Simulation summary

* NiMgP<sub>2</sub>O<sub>7</sub> (space group C2), N<sub>O</sub> (site 1 of 4), 1 of 21 replaced: DFT-r2SCAN calculated max. energy gap near E<sub>F</sub> 1.879 eV, calculated electronic gap between occupied and empty levels 0.840 eV
* magnesium zinc tungsten oxide (MgZn<sub>2</sub>WO<sub>6</sub>) (space group R3), neutral V<sub>W</sub>, 40-site supercell: DFT-HSE06 (remark: doubtful) calculated max. energy gap near E<sub>F</sub> 1.796 eV
* Sb<sub>3</sub>AsS<sub>6</sub> (space group P2<sub>1</sub>/m): HSE06+D3(BJ) calculated max. energy gap near E<sub>F</sub> 0.833 eV, calculated electronic gap between occupied and empty levels 0.833 eV
* ordered Sn<sub>0.25</sub>Ge<sub>0.75</sub>Se<sub>0.25</sub>Te<sub>0.75</sub> (space group Pm): GW (G0W0@r2SCAN) calculated max. energy gap near E<sub>F</sub> 0.477 eV, calculated electronic gap between occupied and empty levels 0.477 eV
* yttrium scandium aluminum nitride (YSc<sub>2</sub>AlN<sub>4</sub>) (space group Cmmm), neutral V<sub>Al</sub>, 32-site supercell: r2SCAN+rVV10 calculated max. energy gap near E<sub>F</sub> 0.745 eV, calculated electronic gap between occupied and empty levels 0.000 eV
* Cs2S (space group Pnma), neutral Cs vacancy (4-fold site), 48-atom cell: DFT-HSE06 calculated max. energy gap near E<sub>F</sub> 3.105 eV, calculated electronic gap between occupied and empty levels 0.000 eV
* strontium lanthanum oxide (SrLa<sub>2</sub>O<sub>4</sub>) (space group Cmcm), Ba<sub>La</sub>, 25% Ba substitution: HSEsol calculated max. energy gap near E<sub>F</sub> 2.575 eV, calculated electronic gap between occupied and empty levels 1.204 eV, total magnetization of the cell 1 μ_B, largest local spin magnetic moment μ<sub>spin</sub> 0.544 μ_B
* Li<sub>9</sub>NS<sub>3</sub> (space group Pm-3m), neutral V<sub>Li</sub> (8-fold site), 52-site supercell: DFT-r2SCAN calculated max. energy gap near E<sub>F</sub> 3.118 eV, calculated electronic gap between occupied and empty levels 0.000 eV
* lanthanum thallium bismuth selenide (LaTl<sub>2</sub>BiSe<sub>4</sub>) (space group P2/m), As<sub>Bi</sub>, 1 of 4 replaced: DFT-HSE06 calculated max. energy gap near E<sub>F</sub> 1.292 eV, calculated electronic gap between occupied and empty levels 1.292 eV
* Ga<sub>4</sub>NAs<sub>2</sub>Sb (space group I-42m), O<sub>N</sub>, 1 of 4 replaced: DFT-HSE06 calculated max. energy gap near E<sub>F</sub> 0.634 eV, calculated electronic gap between occupied and empty levels 0.000 eV
* K2LiBO3 (space group C2), Zn substituting for B, 1 in 4: DFT-PBEsol calculated max. energy gap near E<sub>F</sub> 3.127 eV, calculated electronic gap between occupied and empty levels 0.060 eV
* ordered BeHg<sub>0.5</sub>Zn<sub>0.5</sub>S<sub>2</sub> (space group Cm), neutral V<sub>S</sub> (next to 1 Be, 2 Hg and 1 Zn), 32-site supercell: r2SCANh calculated max. energy gap near E<sub>F</sub> 3.105 eV, calculated electronic gap between occupied and empty levels 3.105 eV
* potassium aluminum oxide (K<sub>3</sub>AlO<sub>3</sub>) (space group C2/m): B3PW91 calculated max. energy gap near E<sub>F</sub> 5.005 eV, calculated electronic gap between occupied and empty levels 5.005 eV
* PdLi<sub>2</sub>TeO<sub>6</sub> (space group R3), neutral Pd<sub>i</sub>, 40-site supercell: r2SCANh calculated max. energy gap near E<sub>F</sub> 1.587 eV, calculated electronic gap between occupied and empty levels 0.864 eV
* kesterite SnCu<sub>2</sub>BeSe<sub>4</sub>, Pt<sub>Cu</sub> (site 1 of 2), 1 of 8 replaced: DFT-HSE06 calculated max. energy gap near E<sub>F</sub> 0.229 eV, calculated electronic gap between occupied and empty levels 0.000 eV
* ilmenite-type ZnSnO3 (space group R-3), Fe substituting for Zn, 1 in 8: DFT-PBEsol (remark: doubtful: the moment doesn't fit the electron count, so bands are partly filled on this k-mesh) calculated max. energy gap near E<sub>F</sub> 0.861 eV, calculated electronic gap between occupied and empty levels 0.000 eV [experimental value: undoped ZnSnO3 (R-3): optical gap = 3.7 eV (at an unstated temperature, by optical absorption)]